First-principles data

When gamma-InSe in #160 is calculated with LDA, the volume is 27.5 Å³/atom.
We ran EAM (force field) on Pt2CuAl in #123 (remark: doubtful: it relaxed to a cell whose proportions differ from the given one's by over 8%) and found that its volume is 14.0 Å³/atom.
We ran r²SCAN on rock-salt CrN in Fm-3m (remark: not the ground state; doubtful) and found that its volume is 9.2 Å³/atom. Measurements on it find a volume of 8.92 Å³/atom (diffraction).
When Ti6GaBSb in #174 is calculated with GGA-PBE, the volume is 16.1 Å³/atom.
When Ta2Nb2WB5 in #166 is calculated with GGA-PBE, the volume is 11.9 Å³/atom.
We ran PET-OMAD-S (machine-learned potential) on YScInN3 in P3m1 (-3% biaxial strain in the (0001) plane) and found that its volume is 12.1 Å³/atom.
We ran r²SCAN on wurtzite GaN in #186 and found that its volume is 11.4 Å³/atom. In experiments on GaN (P63mc), the volume is 11.52 Å³/atom (diffraction).
We ran MACE-MPA-0 (machine-learned potential) on InGa6As7 in R3m and found that its volume is 24.5 Å³/atom.
When Cr2CN in #123 is calculated with r²SCAN (remark: not the ground state; doubtful), the volume is 9.0 Å³/atom.
We ran MS2 on zinc-blende InP in #216 and found that its volume is 25.7 Å³/atom. In the lab, InP (F-43m) shows a volume of 25.41 Å³/atom (diffraction).
We ran SevenNet-0 (machine-learned potential) on PbFeCO2 in #123 and found that its volume is 11.9 Å³/atom.
When ordered Mg0.5Zn0.5SnO3 in #8 is calculated with GGA-PBEsol, the volume is 12.1 Å³/atom.
We ran PBE+U on Rb3FeAs2O8 in #12 and found that its volume is 16.4 Å³/atom.
We ran MACE-MPA-0 (machine-learned potential) on KLaHf2O6 in #38 and found that its volume is 14.1 Å³/atom.
We ran GGA-PBE on MnAu2 in #139 (at 15 GPa) and found that its volume is 15.4 Å³/atom.
When Ga4PN3 in #215 is calculated with MACE-MPA-0 (machine-learned potential), the volume is 13.8 Å³/atom.
When ordered Ga0.5In1.5O3 in #8 is calculated with PET-OMAD-S (machine-learned potential), the volume is 12.5 Å³/atom.
When ordered In1.5Al0.5BN3 in #8 (at 5 GPa) is calculated with SevenNet-l3i5 (machine-learned potential), the volume is 11.0 Å³/atom.
We ran GGA-PBE on MnGe3S2Se2 in #44 (+1.5% biaxial strain in the (001) plane) and found that its volume is 21.3 Å³/atom.
When In in #191 is calculated with LDA, the volume is 25.6 Å³/atom. In the lab, In (I4/mmm) shows a volume of 25.49 Å³/atom (diffraction).
We ran GGA-PBE on BaS in #194 (started as wurtzite) and found that its volume is 40.3 Å³/atom. In experiments on BaS (Fm-3m), the volume is 32.58 Å³/atom (diffraction).
When ordered Cs0.5K3.5FeO3 in #12 is calculated with PBE+U, the volume is 22.9 Å³/atom.
When wurtzite AlSb in #186 (+1.2% biaxial strain in the (0001) plane) is calculated with PBE+D4, the volume is 29.7 Å³/atom. When unstrained AlSb (F-43m) is measured, the volume is 28.86 Å³/atom (diffraction).
We ran GGA-PBEsol on KO in #189 and found that its volume is 17.8 Å³/atom. Experimentally, KO (Cmce) has a volume of 19.10 Å³/atom (diffraction).
When ordered SrZr0.5Ti0.5O3 in #124 (+2% biaxial strain in the (001) plane) is calculated with rigid-ion Morse (force field), the volume is 13.5 Å³/atom.
We ran PBEsol+D3 on Zn4S3Te in P3m1 and found that its volume is 20.6 Å³/atom.
When ordered HgSe0.5Te0.5 in #47 is calculated with PET-OMat-S (machine-learned potential), the volume is 26.9 Å³/atom.
We ran MACE-MPA-0 (machine-learned potential) on TiCu3O4 in P2/m (at 4.5 GPa) and found that its volume is 11.5 Å³/atom.
When Ni4CuIn5 in #83 is calculated with TPSS, the volume is 15.4 Å³/atom.
We ran GGA-PBEsol on beta-Ge3N4 in P63/m (started as P63) and found that its volume is 12.4 Å³/atom.
When YB6 in Pm-3m is calculated with SCAN, the volume is 9.7 Å³/atom.
We ran GGA-PBEsol on MgCdNF in #156 (+3% biaxial strain in the (0001) plane) and found that its volume is 15.6 Å³/atom.